Crystal  Symmetry  Case  Functional  Remark  Result  lab value
S2Se2SnTi  -  two-dimensional structure  r2SCAN  -  density of states within about 0.2 eV of the Fermi level 0.129 states/eV per atom  -
AlN4Sc2Y  I4/mmm  -  PET-MAD-S 1.6 (machine-learned potential)  -  lowest optical phonon at the zone centre (negative if imaginary) -245.8 cm⁻¹  -
BiHf6Sb  P-6m2  -  PET-OMat-S (machine-learned potential)  -  formation energy -0.11 eV/atom  -
Ge3ZrSn2O9  P-3m1  -  SevenNet-0 (machine-learned potential)  -  lowest optical phonon at the zone centre (negative if imaginary) -318.5 cm⁻¹  -
Cd3Se2Te2Zn  Amm2  -3.6% uniaxial strain along [001], other dimensions held  GLLB-SC  -  mean electron effective mass 0.10 m_e  -
NbSi6C5Ge2  R3m  -  PET-OMAD-S (machine-learned potential)  -  formation energy 0.12 eV/atom  -
AlN6Sc5  P31m  on the lattice of Ga5AlN6  vdW-DF-cx  -  mean electron effective mass 1.02 m_e  -
ReS4Ti  P-6m2  at 1 GPa  rVV10  -  volume 18.6 Å³/atom  -
Co2N3  P-3m1  -  PBEsol  -  density of states within about 0.2 eV of the Fermi level 0.835 states/eV per atom; spin polarisation near the Fermi level 22.42 %; largest spin moment on one atom 0.360 μB  -
Ge3N8Si3  Pm  -1.5% biaxial strain in the (001) plane  PBEsol  -  volume 11.2 Å³/atom  -
HfZr2NbO8  Pmm2  +1.6% uniaxial strain along [001]  MACE-MPA-0 (machine-learned potential)  -  volume 11.5 Å³/atom  -
CsGaBrF2  Imm2  -  PBEsol+D3(BJ)  doubtful: it includes the strain energy of another functional's geometry  formation energy -2.21 eV/atom  -
Al2As2Ga3Sb3  Cm  -  PBEsol  -  volume 26.3 Å³/atom  -
NiAs-type BeTe  P63/mmc  -  PET-OMAD-S (machine-learned potential)  -  formation energy 0.06 eV/atom  -
ReSSnTe3  P3m1  at 2 GPa  LDA  -  calculated band gap 0.00 eV  -
MgLa2WO6  R-3  -  PBE  doubtful: the gap is so narrow that the bands may be crossed or inverted  calculated band gap 0.08 eV  -
LaHf2Zr  Pmm2  -  PBE  -  volume 26.0 Å³/atom  -
S2W  P63/mmc  +2.4% biaxial strain in the (0001) plane  PBE+D3(BJ)  -  volume 18.1 Å³/atom  unstrained S2W (P63/mmc): volume 17.68 Å³/atom (diffraction)
CN4Ta2V3  P3m1  +2.4% biaxial strain in the (10-10) plane, other dimensions held  PET-OMat-S (machine-learned potential)  -  energy relative to the unstrained cell 27.65 meV/atom; mean in-plane stress, positive in tension 17.76 GPa  -
N3Sc2Y  P-3m1  -  PET-OMat-S+D3(BJ) (machine-learned potential)  -  lowest optical phonon at the zone centre (negative if imaginary) 152.1 cm⁻¹  -
CuOScSe  Pmm2  -  r2SCAN  -  calculated band gap 0.33 eV  -
Cs2Se  P63/mmc  -  revPBE+D3(BJ)  doubtful: it includes the strain energy of another functional's geometry  formation energy -1.04 eV/atom  -
Pt2S6Sn  P-31m  +2% biaxial strain in the (0001) plane, other dimensions held  PBE+D3(BJ)  without LO-TO splitting  highest zone-center phonon frequency 322 cm-1  -
S2Ti  P-3m1  -  PBE+D3(BJ)  -  density of states within about 0.2 eV of the Fermi level 0.180 states/eV per atom; mean Fermi velocity 3.354 10⁵ m/s  -